According to PBE, the C54 titanium digermanide (010) surface (10.7 Å film) has a surface energy σ of 1.27 J/m².
At the r2SCAN level, the B1 lithium chloride (110) surface (3.6 Å film) shows a surface energy σ of 0.30 J/m².
According to MACE-MPA-0 (machine-learned potential), the NiCo (001) surface in Pmmn, No. 59 (8.5 Å film) has a surface energy σ of 3.20 J/m².
According to PBEsol, ZnMgGe2O6 in R3, No. 146 has a CBM effective mass of 0.28 m_e.
According to MACE-MPA-0 (machine-learned potential), CoPdGe2 in P21 has an E_form of -0.23 eV atom⁻¹.
At the PBEsol level, the orthorhombic lithium gallium disulfide (110) surface (10.1 Å film) shows a CBM depth below vacuum of 3.39 eV.
At the MACE-MPA-0 (machine-learned potential) level, NbTaC2 in P-6m2, No. 187 shows a shear modulus (VRH average) of 82.27 GPa, a VRH-averaged elastic modulus E of 226.4 GPa, an elastic stiffness constant C11 of 447.5 GPa, an elastic stiffness constant C12 of 221.9 GPa, an elastic stiffness constant C13 of 202.0 GPa and an elastic stiffness constant C33 of 604.0 GPa.
According to r2SCAN, the GaIn2AsP2 (010) surface in Cc, No. 9 (12.3 Å film) has a calculated electronic band gap of 1.38 eV.
According to HSEsol, the zinc-blende indium monoantimonide (110) surface (18.8 Å film) has a CBM depth below vacuum of 4.21 eV. Measurements on it find an electron affinity of 4.59 eV (single crystal, (110) face, photoelectric threshold minus gap).
At the r2SCAN level, Bi substituting for Si (site 2 of 2) in SiGe in I212121 (1 in 16) shows an energy of substitution of 1.69 eV.
At the PBEsol level, orthorhombic NaO4Cl in Cmcm, No. 63 shows a length of lattice vector a of 7.086 Å, a lattice parameter b of 6.425 Å and a lattice parameter c of 7.107 Å. Experimentally, it has a = 7.085, b = 6.526, c = 7.048 Å (diffraction, on the paper's own axes).
At the optB88-vdW level, a sheet of SnSb2S2Te2 in R3m (2 layers) shows a calculated lowest direct bandgap of 0.174 eV.
According to r2SCAN, N_O (site 4 of 4) in ScLuSi2O7 in C2, No. 5 (1 in 21) has a net spin magnetization integrated over the cell of 1 Bohr magnetons and a highest spin magnetic moment among all atomic sites of 0.534 Bohr magnetons.
At the vdW-DF2 level, the NiLaBN (001) surface in P4/nmm, No. 129 (22.1 Å film) shows a vacuum work function of 2.04 eV.
At the r2SCAN level, neutral Al_Sc (site 2 of 2) in AlInSc2N4 in P2/m, No. 10 (32-atom cell) shows an average nearest-neighbor outward relaxation at the defect site of -0.088 Å and a largest atomic shift in the host crystal of 0.101 Å.
According to PBE, P_S (site 1 of 3) in a sheet of Ge2S3Se (16.7% P) (remark: doubtful) has a vacuum work function of 5.77 eV.
At the MACE-MPA-0 (machine-learned potential) level, C11b niobium disilicide shows a volume of 14.7 Å³ per atom. Experiment gives NbSi2 (P6222) a volume of 14.60 Å³/atom (diffraction).
At the PBE level, the 2H-indium monoarsenide (11-20) surface (6.5 Å film) shows a CBM depth below vacuum of 4.14 eV. When InAs (zincblende, F-43m) is measured, the electron affinity is 4.9 eV (298 K).
According to HSE06, the (100) surface of Cs3Rb3Cl3IBr2 in Cmm2 (8.7 Å film) has an ionization potential (IP) of 5.72 eV.
According to HSE06, a 2D sheet of Sc2Sb6SeSTe10 (remark: doubtful: the step to a band edge, which was taken from another method's bands, may not hold here) has an ionization potential (IP) of 5.05 eV.
According to rev-vdW-DF2, Al_V in VMoS4 in P-6m2, No. 187 (1 in 4) has an energy of substitution of 2.20 eV.
At the MACE-MPA-0 (machine-learned potential) level, neutral V_Ge (site 6 of 6) in Ge5Si in R3, No. 146 (24-atom cell, Ge-rich) shows an E_f of 2.33 eV.
According to TPSS, Pd4Pt2Si3 in Amm2, No. 38 (remark: doubtful) has an average DOS within approximately ±0.4 eV of the Fermi level of 0.205 states/eV per atom.
At the PBE level, SiO2 in P6422 shows a volume of 14.0 Å³ per atom. Measurements on it find a volume of 13.23 Å³/atom (diffraction).